Computed values

DFT-PBEsol gives cubic CsPbBr3 (Pm-3m) an atomic volume of 40 A^3/atom. Experimentally, it has a volume of 40.45 Å³/atom (diffraction). DFT-PBEsol predicts that Li7NbO6 (R3) (+3% equibiaxial strain in (10-10), other strain components zero) has a harmonic mean of the directional hole effective masses of 1.281 m0, an E(ε) − E(0) of 10.14 meV atom⁻¹ and a direction-averaged in-plane stress σ_ip (positive for tension) of 6.152 GPa. PET-OMat-S (machine-learned potential) gives PbSnTe2 (R-3m) a C44 of 34.21 GPa, a Poisson's ratio (Voigt–Reuss–Hill average) of 0.279, a polycrystalline longitudinal sound velocity of 3.013 km/s, a transverse acoustic velocity v_T in polycrystalline form of 1.667 km/s and a Debye temperature Θ_D from the average sound velocity of 170.3 K. As measured, Pb0.50Sn0.50Te (alloy, NaCl structure, Fm-3m) has a Debye temperature of 181.7 K (from elastic constants, from room-temperature elastic constants). DFT-PBEsol predicts that Si (Ia-3) (remark: doubtful) has a Debye temperature Θ_D from the average sound velocity of 636.1 K. When it is measured, the Debye temperature is 517 K (polycrystal, calorimetric, low-temperature heat capacity). DFT-r2SCAN gives MnFe (P4/mmm) ([001] axis strained uniaxially by +1.6%) (remark: doubtful) a D(E) averaged from about 0.2 eV below to about 0.2 eV above E_F of 1.411 states/eV per atom, a mean Fermi velocity ⟨v_F⟩ of 3.313 10⁵ m/s, an E(ε) − E(0) of 2.120 meV atom⁻¹ and a uniaxial stress (+ tensile, − compressive) of 4.482 GPa. DFT-r2SCAN gives WC (P63mc) (lattice parameters set to WN values) (remark: doubtful) a D(E) averaged from about 0.2 eV below to about 0.2 eV above E_F of 0.206 states/eV per atom and a mean Fermi velocity ⟨v_F⟩ of 3.969 10⁵ m/s. DFT-PBEsol predicts that HfGeSi (F222) has a formation energy per atom of -0.6 eV atom⁻¹. rev-vdW-DF2 gives patronite VS4 (C2/c) a formation energy per atom of -0.7 eV atom⁻¹. PBE+D3 gives Ga4Se3S (P3m1) an atomic volume of 25 A^3/atom. PBE+D3(BJ) predicts that InGaS2 (P-3m1) has an atomic volume of 24 A^3/atom. DFT-PBE gives BaC2 (P6/mmm) a D(E) averaged from about 0.2 eV below to about 0.2 eV above E_F of 0.256 states/eV per atom and a mean Fermi velocity ⟨v_F⟩ of 7.948 10⁵ m/s. PBE+D4 predicts that LiBSTe (Pmm2) has a D(E) averaged from about 0.2 eV below to about 0.2 eV above E_F of 0.167 states/eV per atom and a mean Fermi velocity ⟨v_F⟩ of 9.763 10⁵ m/s. DFT-PBEsol gives Ga3NAs2 (P3m1) a bulk modulus K of 83 GPa. HSE06@PBE predicts that AlBN2 (P3m1) (sheared by +2.25% between the [1-100] and [11-20] axes) has a calculated band gap of 5.5 eV. DFT-PBE gives GeTiO4 (P-421m) (lattice parameters set to HfTiO4 values) (remark: doubtful) a one-third of the trace of the high-frequency dielectric tensor of 6.920 and a mean long-wavelength refractive index of 2.631. PBE+D3(BJ) predicts that PbSnO2 (P4mm) has a total energy with respect to the Pmma-ordered phase of -3.320 meV atom⁻¹. DFT (LDA) gives CoNiO2 (R-3m) a D(E) averaged from about 0.2 eV below to about 0.2 eV above E_F of 0.645 states/eV per atom, a mean Fermi velocity ⟨v_F⟩ of 1.444 10⁵ m/s, a spin polarisation of the electronic states near the Fermi level of -91.47 % and a maximum spin magnetic moment on a single atom of 2.219 Bohr magnetons. rev-vdW-DF2 gives TaMoSTe3 (P3m1) ([1-100] axis strained uniaxially by -2.4%) a unit cell dimension a of 3.453 angstrom, a lattice parameter c of 13.66 angstrom, a mass density of 8.019 g/cm^3, an average nearest-neighbor distance of 2.640 angstrom, a shortest bond length from S to its first coordination sphere of 2.457 angstrom and a longest center-to-vertex distance in the S coordination polyhedron of 2.485 angstrom. MACE-MPA-0 (machine-learned potential) gives AuPb2Sn2 (Ccc2) an atomic volume of 28 A^3/atom. MACE-MPA-0+D3(BJ) (machine-learned potential) gives TiSi3O8 (P-3m1) (20% unlike-species pairs, P3m1 ordering) an energy relative to the P3m1 ordering with 50% unlike pairs of 6.431 meV atom⁻¹. TPSS predicts that RuIr3O8 (C2/m) (sheared by +4.5% between the [001] and [100] axes) has a calculated band gap of 0.0 eV. DFT-PBEsol predicts that ZrSiO4 (P321) (lattice parameters set to GeSiO4 values) has an average nearest-neighbor distance of 1.715 angstrom and a mean distance between the zirconium site and the 4 closest atoms of 1.901 angstrom. DFT-r2SCAN gives Sr2Cr2Ti4O13 (C2/m) a calculated lowest unoccupied minus highest occupied band energy on the Brillouin-zone sampling grid (can exceed the band gap, 0 if smaller than 0.1 eV) of 1.82 eV. PBE+D3(BJ) predicts that CuPt-ordered GaAlAs2 (R3m) has an atomic volume of 23 A^3/atom. DFT-PBE gives Sr2ZrTiO6 (P4/mmm) (remark: doubtful) an average electron effective mass of 0.70 m0. TASK gives half-Heusler ZrCoSb (F-43m) a harmonic mean of the directional hole effective masses of 1.098 m0. SevenNet-l3i5 (machine-learned potential) predicts that MnS2 (Pnnm) ([100] axis strained uniaxially by -0.75%) has an E(ε) − E(0) of 0.409 meV atom⁻¹ and a uniaxial stress (+ tensile, − compressive) of -1.204 GPa. DFT (LDA) predicts that Sr2AsH (P4/mmm) (-3% equibiaxial strain in (001), other strain components zero) has an E(ε) − E(0) of 17.78 meV atom⁻¹ and a direction-averaged in-plane stress σ_ip (positive for tension) of -4.059 GPa. DFT-PBE predicts that TiRuO4 (P21/c) has a formation energy per atom of -1.8 eV atom⁻¹. WC gives fluorite TiO2 (Fm-3m) (remark: doubtful: it includes the strain energy of another functional's geometry) a relative energy E_rel (reference: Pbcn structure) of 240.2 meV atom⁻¹. MACE-MPA-0 (machine-learned potential) predicts that CdSnGe2O7 (C2) has a bulk modulus K of 123 GPa. PBE+rVV10L gives Ti2CdSi (P4/mmm) (remark: doubtful: it includes the strain energy of another functional's geometry) a total energy with respect to the Pmmm-ordered phase of 29.44 meV atom⁻¹.